Calculated properties

When As1 Ga1 Ni2 (space group No. 26) (-2% isotropic strain within the (001) plane) is calculated with RPBE, the density of states within about 0.2 eV of the Fermi level is 0.332 states/eV per atom.

We ran LAK on La1 O2 Se1 Ti1 (space group No. 123) (in the unit cell of LaTiO₂S) and found that its density of states within about 0.2 eV of the Fermi level is 0.348 states/eV per atom.

We ran r²SCAN on a sheet of WReS4 and found that its density of states within about 0.2 eV of the Fermi level is 0.452 states/eV per atom.

We ran revPBE on NiAl4 (space group C2/m) (at 15 GPa) and found that its density of states within about 0.2 eV of the Fermi level is 0.342 states/eV per atom.

We ran GGA-PBE on ordered Ta₀.₅Nb₀.₅Co₃ (space group No. 187) (-1.5% uniaxial deformation along [112̄0]) and found that its density of states within about 0.2 eV of the Fermi level is 0.983 states/eV per atom, its energy relative to the unstrained cell is 2.936 meV/atom and its uniaxial stress, positive in tension is -5.154 GPa.

When Ge2 Pd1 Ru5 Si1 (space group No. 38) is calculated with GGA-PBEsol, the density of states within about 0.2 eV of the Fermi level is 0.857 states/eV per atom.

When ordered InP₀.₅Sb₀.₅ (space group No. 8) is calculated with GGA-PBEsol, the density of states within about 0.2 eV of the Fermi level is 0.412 states/eV per atom.

We ran GGA-PBE on fcc Ir (space group No. 225) and found that its density of states within about 0.2 eV of the Fermi level is 0.951 states/eV per atom, its mean Fermi velocity is 7.673 10⁵ m/s, its shear modulus (Hill average) is 220.9 GPa, its Young's modulus (Hill average) is 547.8 GPa, its elastic constant C11 is 585.0 GPa and its elastic constant C12 is 233.5 GPa. In the lab, Ir (Fm-3m) shows a shear modulus of 210 GPa (fcc), a Young's modulus of 524 GPa (annealed), a C11 of 580 GPa (single crystal, 300 K) and a C12 of 242 GPa (single crystal, 300 K).

When Ag1 In1 Ti2 (space group No. 99) (+2% axial strain along [100] at fixed cross-section) is calculated with r²SCAN+rVV10, the density of states within about 0.2 eV of the Fermi level is 0.921 states/eV per atom and the mean Fermi velocity is 2.776 10⁵ m/s.

We ran r²SCAN on Mn1 P1 Pt1 (space group No. 216) and found that its density of states within about 0.2 eV of the Fermi level is 0.351 states/eV per atom, its mean Fermi velocity is 5.752 10⁵ m/s, its spin polarisation near the Fermi level is 77.06 % and its largest spin moment on one atom is 3.976 μB.

We ran GGA-PBE on osbornite (TiN) (-1% isotropic strain within the (110) plane) and found that its density of states within about 0.2 eV of the Fermi level is 0.418 states/eV per atom, its mean Fermi velocity is 7.074 10⁵ m/s, its energy relative to the unstrained cell is 3.715 meV/atom and its mean in-plane stress, positive in tension is -6.047 GPa.

When Cu1 Pt1 (space group No. 194) is calculated with r²SCAN, the density of states within about 0.2 eV of the Fermi level is 0.376 states/eV per atom and the mean Fermi velocity is 8.138 10⁵ m/s.

When Al1 As3 Y2 (space group No. 187) is calculated with r²SCAN, the density of states within about 0.2 eV of the Fermi level is 0.170 states/eV per atom.

When Co2OS (space group P-6m2) (at 10 GPa) is calculated with GGA-PBE, the density of states within about 0.2 eV of the Fermi level is 0.567 states/eV per atom and the mean Fermi velocity is 1.936 10⁵ m/s.

We ran r²SCAN+rVV10 on Be (space group P63/mmc) (+1.6% biaxial strain in the (0001) plane) and found that its density of states within about 0.2 eV of the Fermi level is 0.061 states/eV per atom, its energy relative to the unstrained cell is 4.393 meV/atom and its mean in-plane stress, positive in tension is 5.379 GPa.

We ran GGA-PBEsol on Au1 In2 Sb2 (space group No. 164) (at a pressure of 2 GPa) (remark: doubtful: the cells may differ in a second way, such as a distortion that only some of them made, so their differences needn't come from the stated change) and found that its density of states within about 0.2 eV of the Fermi level is 0.513 states/eV per atom.

When Hf1 Ru4 Si4 Sr1 (space group No. 12) (+1.6% isotropic strain within the (010) plane) is calculated with r²SCAN, the density of states within about 0.2 eV of the Fermi level is 0.458 states/eV per atom.

We ran rSCAN on ordered Hf₀.₆Zr₀.₄N (space group No. 166) and found that its density of states within about 0.2 eV of the Fermi level is 0.303 states/eV per atom.

When SbO (space group Pm-3m) is calculated with GGA-PBE (remark: doubtful), the density of states within about 0.2 eV of the Fermi level is 0.244 states/eV per atom.

When S3 W1 (space group No. 221) is calculated with r²SCAN, the density of states within about 0.2 eV of the Fermi level is 0.601 states/eV per atom and the mean Fermi velocity is 5.401 10⁵ m/s.

When a sheet of CuSnO2 is calculated with GGA-PBEsol (remark: doubtful), the density of states within about 0.2 eV of the Fermi level is 0.244 states/eV per atom.

When Pt2Mo-type VNi2 (space group Immm) (-3% uniaxial strain along [010], other dimensions held) is calculated with MS2, the density of states within about 0.2 eV of the Fermi level is 0.795 states/eV per atom and the mean Fermi velocity is 3.587 10⁵ m/s.

When Cu3Au-type ScPt₃ is calculated with GGA-PBEsol, the density of states within about 0.2 eV of the Fermi level is 0.670 states/eV per atom and the mean Fermi velocity is 3.938 10⁵ m/s.

When Ni1 Pd1 Si4 Ti2 (space group No. 6) (+2.4% uniaxial deformation along [001]) is calculated with r²SCAN, the density of states within about 0.2 eV of the Fermi level is 0.432 states/eV per atom.